First-principles data

crystal & symmetry & system & experiment & functional & remark & result \\
\hline
Ba4Ge3O10 & I4/mmm & -1.5% uniaxial strain along [110] & - & rigid-ion Morse (force field) & - & average volume per atom 13.0 Å³/atom \\
MgZr2Rh & P4mm & - & - & GGA-PBEsol & - & lowest ω_opt(Γ) (< 0 if imaginary) 128.1 1/cm \\
Sr2Ca2IBr7 & Cm & - & - & HSE06+D3(BJ) & without LO-TO splitting & highest optical phonon frequency at Γ 222 1/cm \\
Rh2PdSi2 & P4/mbm & - & - & SevenNet-0 (machine-learned potential) & without LO-TO splitting & highest optical phonon frequency at Γ 360 1/cm \\
Pt3Ni2In & P4/mmm & - & - & HSE & doubtful & average volume per atom 14.9 Å³/atom \\
Mo2IrNi & I4/mmm & - & - & HSE & - & calculated bandgap 0.00 eV \\
CuGa7 & Fm-3m & - & - & GGA-PBEsol & without LO-TO splitting & highest optical phonon frequency at Γ 181 1/cm \\
Hf2GaSb3 & P-4m2 & at 3 GPa & Hf2GaSb3 (P-4m2) at ambient pressure: a = 3.898, c = 8.627 Å (X-ray powder diffraction) & r²SCAN & - & a-axis lattice constant 3.873 Å; c 8.605 Å; mass per unit volume 10.19 g/cm^3; avg. NN distance rNN 2.874 Å; min. Hf–1NN distance 2.941 Å; maximum distance from Hf to its first-shell neighbors 3.055 Å \\